Benchmark for C6H11NO2 (P-1)

### Volume
| source | value | notes |
|---|---|---|
| r2SCAN+D3(BJ) | 7.545 Å³/atom | calculated |
| r2SCAN+D3(BJ)-ATM | 7.638 Å³/atom | calculated |
| PET-MAD-S 1.6+D3(BJ) (machine-learned potential) | 7.646 Å³/atom | calculated |
| r2SCAN+rVV10 | 7.48 Å³/atom | calculated |
| expt. | 8.07 Å³/atom | 293 K, diffraction |